DFT results

* WReSeS3, two-dimensional structure: TASK (remark: doubtful) electron work function 4.03 eV
* rhombohedral EuCa6 (R-3), +1.2% (0001) biaxial strain: PBEsol magnetic moment per atom 1.08 μ_B/atom
* triclinic Mg3Zr2TaZn3Sn3 (P-1), ordering with P-1 symmetry, 44% of pairs unlike: HSE06 (remark: doubtful: it includes the strain energy of another functional's geometry) configurational energy relative to the ordered P-1 structure containing 67% unlike pairs -4.174 meV atom⁻¹
* In2Te3 (Cmc21), -0.5% biaxial strain in the (001) plane: HSE06+D3 mean atomic volume 33.8 A^3/atom [expt.: unstrained In2Te3 (F-43m): volume = 35.18 Å³/atom (diffraction)]
* tetragonal LiYO2: r²SCAN mean atomic volume 12.7 A^3/atom [expt.: LiYO2 (P21/c): volume = 12.87 Å³/atom (diffraction)]
* tetragonal Mn3Ir4 (I4/mmm): SOGGA density of states within about 0.2 eV of the Fermi energy 1.124 states/eV per atom, electron spin polarization in an energy window around EF 3.07 %, maximum spin magnetic moment on a single atom 0.714 μB
* tetragonal La5SbBi4 (I4/m), -2% [001] uniaxial strain: r²SCAN lattice parameter a 10.53 Å, unit-cell edge length c 6.505 Å, theoretical density 7.610 g/cm³, average nearest-neighbour interatomic distance 3.253 Å, shortest La nearest-neighbour distance 3.253 Å, longest La–neighbour distance in the first coordination sphere 3.351 Å
* monoclinic C7H11NO4 (P2_1), pressure: 2 GPa: r2SCAN+D3(BJ) mean atomic volume 7.2 A^3/atom [expt.: C7H11NO4 (P21) at ambient pressure: volume = 8.09 Å³/atom (100 K, diffraction)]
* hexagonal Nb2RuAl3 (P6_3/mmc): HSE06 mean atomic volume 15.3 A^3/atom
* rhombohedral KLaSe2 (R-3m): MACE-MPA-0 (machine-learned potential) mean atomic volume 33.1 A^3/atom
* h-boron nitride, -3% (0001) biaxial strain: rev-vdW-DF2 E_strain 59.23 meV atom⁻¹, direction-averaged in-plane stress σip (positive for tension) -37.80 GPa
* Sn2HfS6, two-dimensional structure: MACE-MPA-0 (machine-learned potential) formation energy -0.75 eV/atom
* SrSiCl6 (Fm-3m): PET-MAD-S 1.6 (machine-learned potential) (remark: without LO-TO splitting) top zone-centre optical mode 379 cm^-1
* orthorhombic Ta5Ga6 (Cmmm): r²SCAN mean atomic volume 16.2 A^3/atom
* tetragonal MgLi2SiS4 (I-42m): LDA strong-absorption onset (α = 10 μm⁻¹) 4.090 eV, R(589 nm) 16.28 %, refractive index n (λ = 589 nm) 2.353, extinction coefficient at 589 nm 0.000, refractive index n (λ = 193 nm) 2.410, extinction coefficient at 193 nm 1.283
* cubic IrIn2 (Fm-3m): RPA@r2SCAN formation energy -0.23 eV/atom
* trigonal Ga2AlAs2P (P3m1): PBEsol C13 33.89 GPa, C33 163.7 GPa, C44 35.07 GPa, Hill-averaged Poisson ratio 0.257, estimated Vickers hardness (empirical correlation) 6.591 GPa, longitudinal sound speed in the polycrystalline material 5.511 km s⁻¹
* orthorhombic lead dichloride: DSH calculated electronic band gap 5.55 eV [expt.: band gap = 4.88 eV (orthorhombic, 298 K)]
* monoclinic ordered Sn2.5Ge0.5Pb2 (Cm): MACE-MPA-0 (machine-learned potential) bulk modulus 29 GPa
* CdRu2P (Cmcm): LDA (remark: doubtful: it includes the strain energy of another functional's geometry) formation energy -0.27 eV/atom
* orthorhombic BaAg2MnSe4 (I222), fixed BaAg2MnS4 cell: PBEsol average nearest-neighbour interatomic distance 2.451 Å, avg. NN distance at the Se site (3 neighbors) 2.474 Å
* orthorhombic Ag2GeSiTe4 (Fmm2), -1% [001] uniaxial strain: HSE06 lattice parameter a 8.291 Å, cell parameter along the b axis 9.855 Å, unit-cell edge length c 12.06 Å, theoretical density 5.575 g/cm³, average nearest-neighbour interatomic distance 2.630 Å, shortest Te nearest-neighbour distance 2.490 Å
* Fe5Si7 (I4mm): PBEsol formation energy -0.41 eV/atom
* rhombohedral BaCa2Zn2CdSn (R3m): PBEsol formation energy -0.33 eV/atom
* AgAlSe2O8 (C2/m), at 2 GPa: r²SCAN me* 0.46 mₑ
* tetragonal YHfNi2 (P4/mmm): PBEsol mean atomic volume 17.1 A^3/atom
* orthorhombic TlPrCdSe3 (Cmcm): PBEsol mean atomic volume 28.1 A^3/atom
* tetragonal ordered Cd0.5Hg0.5Te (P4/mmm): r2SCAN+D3(BJ) density of states within about 0.2 eV of the Fermi energy 0.441 states/eV per atom, mean Fermi velocity ⟨vF⟩ 6.192 10⁵ m/s
* monoclinic Y6ScAlN8 (P2/m): r²SCAN mean atomic volume 13.5 A^3/atom
* tetragonal Sr2Au3AlGe4 (P-4m2): PBEsol formation energy -0.54 eV/atom
* trigonal Sn3HfS3Se5 (P3m1): r2SCANh calculated electronic band gap 1.49 eV
* Cs2SnBrI3 (I4mm): HSE06 lattice parameter a 6.223 Å, unit-cell edge length c 18.84 Å, theoretical density 3.846 g/cm³, average nearest-neighbour interatomic distance 3.230 Å